Simulation summary

Ga4PAs3 in R3m, rhombohedral, -4.5% uniaxial strain along [0001]; PET-OMAD-S (machine-learned potential); E(ε) − E(0): 17.43 meV atom⁻¹; σ (uniaxial, tension positive): -5.628 GPa
Ni2PdPtGe4 in Pm, monoclinic, -1% uniaxial strain along [001]; MACE-MPA-0 (machine-learned potential); mean atomic volume: 15.2 Å³/atom
Cd5Mg3Te8 in Pm, monoclinic; PET-MAD-S 1.6+D3(BJ) (machine-learned potential); lowest zone-center optical phonon frequency (negative if imaginary): 28.47 cm-1
NaAsF4 in R-3m, rhombohedral; rev-vdW-DF2; hole eff. mass (directional harmonic avg.): 3.601 m₀
ZrMgO3 in Amm2, orthorhombic; rigid-ion Morse (force field) (remark: doubtful: it relaxed to a cell whose proportions differ from the given one's by over 8%; without LO-TO splitting); highest optical phonon frequency at Γ: 950 cm-1
ScTlF4 in P4/mmm, tetragonal; GGA-PBEsol (remark: doubtful); hole eff. mass (directional harmonic avg.): 1.742 m₀
GeSn2N4 in P21/m; GGA-PBEsol; formation energy from the elements: 0.21 eV/atom
B5P3As2 in R3m, rhombohedral; MACE-MPA-0 (machine-learned potential); mean atomic volume: 12.6 Å³/atom
ReVMo2S8 in P-6m2, hexagonal, +2% biaxial strain in the (0001) plane; vdW-DF-C09; electronic DOS in a window of about ±0.4 eV centered on the Fermi energy: 0.362 states/eV per atom; spin polarisation of the electronic states near the Fermi level: 2.23 %; maximum local spin moment: 0.590 Bohr magnetons
rock-salt RbCl; GGA-PBE; formation energy from the elements: -1.99 eV/atom; vs measured: formation enthalpy -435.4 kJ/mol (298 K)
Al2CoIr in P4/mmm, tetragonal, on the lattice of IrRhAl2; GGA-PBE; calculated electronic band gap: 0.00 eV
InLiC12 in P6/mmm, hexagonal; GFN1-xTB (tight binding); mean atomic volume: 10.9 Å³/atom
SnWS4 in P3m1, trigonal; rev-vdW-DF2; formation energy from the elements: -0.49 eV/atom
ZnMg7Ca4 in Amm2, orthorhombic, +1% biaxial strain in the (001) plane; GGA-PBEsol (remark: doubtful); E(ε) − E(0): 0.931 meV atom⁻¹
Ti3SiSe8 in C2/m, monoclinic; GGA-PBEsol; ρ: 5.392 g cm⁻³; mean nearest-neighbour (NN) spacing: 2.480 Å; lattice constant a: 11.06 Å; b-axis length: 7.137 Å; c lattice constant: 6.268 Å; interaxial angle β in the conventional cell: 90.96 °
TiVTa2Si4 in Pmm2, orthorhombic, +6.75% shear strain between [010] and [001]; GGA-PBEsol; calculated electronic band gap: 0.00 eV
AgCo6 in P-3m1, trigonal; EAM (force field); second-order elastic constant C44: 51.93 GPa; νH: 0.350; longitudinal wave speed cL in a polycrystal: 5.106 km s⁻¹; transverse wave speed cT in a polycrystalline solid: 2.456 km s⁻¹; Debye temperature from elastic constants: 358.1 K
Se in P3_121, trigonal; PET-MAD-S 1.6+D3(BJ) (machine-learned potential) (remark: doubtful: it relaxed to a cell whose proportions differ from the given one's by over 8%); mean atomic volume: 27.6 Å³/atom; vs measured: volume 27.26 Å³/atom (diffraction)
Ge3Sb4 in P6_3/m, hexagonal; GGA-PBE; second-order elastic constant C11: 33.52 GPa; second-order elastic constant C12: 17.92 GPa; second-order elastic constant C13: 22.25 GPa; second-order elastic constant C33: 51.74 GPa; second-order elastic constant C44: 0.17 GPa
cubic SrF2 in Fm-3m, +1% biaxial strain in the (110) plane; GGA-PBEsol; lowest zone-center optical phonon frequency (negative if imaginary): 199.5 cm-1; average electronic part of the relative permittivity: 2.279; vs measured: unstrained SrF2 (fluorite, Fm-3m): electronic permittivity 2.07 (80 K)
FeCuOS in Pm, monoclinic; GGA-PBEsol; formation energy from the elements: -0.55 eV/atom
MnCdTe2 in Cm, monoclinic, +1.5% biaxial strain in the (001) plane; LDA; net magnetic moment μ: 0.00 Bohr magnetons per atom
MoTi3CrN5 in I4mm, tetragonal; GGA-PBEsol (remark: not the ground state); electronic DOS in a window of about ±0.2 eV centered on the Fermi energy: 0.431 states/eV per atom; spin polarisation of the electronic states near the Fermi level: -6.26 %; maximum local spin moment: 1.875 Bohr magnetons
NiCoGeSi in Pmn2_1, orthorhombic, -0.75% uniaxial strain along [100]; GGA-PBE; maximum first-shell bond length around silicon: 2.728 Å